DFT results

ordered Sc0.5In0.5N (#166), -1.6% isotropic strain within the (0001) plane by PBEsol (remark: without LO-TO splitting) => highest-frequency Γ mode without LO–TO splitting 600 cm-1
FeCl2 (R-3m) by rev-vdW-DF2 (remark: without LO-TO splitting) => highest-frequency Γ mode without LO–TO splitting 274 cm-1
Ti2Pb3O7 (#139) by SevenNet-l3i5 (machine-learned potential) (remark: without LO-TO splitting) => highest-frequency Γ mode without LO–TO splitting 602 cm-1
cubic ReO3 (Pm-3m), +1% biaxial strain in the (110) plane by PET-OMat-S (machine-learned potential) (remark: without LO-TO splitting) => highest-frequency Γ mode without LO–TO splitting 680 cm-1
barium hafnium sulfide (#194) by MACE-MPA-0 (machine-learned potential) (remark: without LO-TO splitting) => highest-frequency Γ mode without LO–TO splitting 366 cm-1
anti-K2NiF4-type Ca4Sb2O by PBE+D4 (remark: without LO-TO splitting) => highest-frequency Γ mode without LO–TO splitting 338 cm-1
ordered Ge0.25Si0.75 (#115) by MACE-MPA-0 (machine-learned potential) (remark: without LO-TO splitting) => highest-frequency Γ mode without LO–TO splitting 397 cm-1; vs lab value: Ge0.25Si0.75 (diamond-type random alloy, Fd-3m): highest zone-centre phonon = 502 cm⁻¹ (film, 300 K, Raman scattering)
NbZr3N4 (#65) by PET-MAD-S 1.6 (machine-learned potential) (remark: without LO-TO splitting) => highest-frequency Γ mode without LO–TO splitting 504 cm-1
3C-silicon carbide, 6 GPa by PBEsol+D3(BJ) (remark: without LO-TO splitting) => highest-frequency Γ mode without LO–TO splitting 827 cm-1; vs lab value: SiC (3C (zinc blende), F-43m) at ambient pressure: highest zone-centre phonon = 797.5 cm⁻¹ (292 K, FTIR reflectance)
cubic strontium hafnate by PBE (remark: without LO-TO splitting) => highest-frequency Γ mode without LO–TO splitting 579 cm-1
rubidium cadmium trifluoride (#221), lattice fixed to that of RbZnF3 by PBEsol (remark: without LO-TO splitting) => highest-frequency Γ mode without LO–TO splitting 662 cm-1
AlGa2NP2 (#44), 5 GPa by PBE (remark: without LO-TO splitting) => highest-frequency Γ mode without LO–TO splitting 550 cm-1
Ni2Fe2Mn (#123) by PET-OMat-S (machine-learned potential) (remark: without LO-TO splitting) => highest-frequency Γ mode without LO–TO splitting 273 cm-1
NbNaS2 (#194) by PBE (remark: without LO-TO splitting) => highest-frequency Γ mode without LO–TO splitting 405 cm-1
B1-MoN (Fm-3m) by r²SCAN (remark: without LO-TO splitting) => highest-frequency Γ mode without LO–TO splitting 107 cm-1
ordered NiAs0.5Sb0.5 (#187) by PBE (remark: without LO-TO splitting) => highest-frequency Γ mode without LO–TO splitting 269 cm-1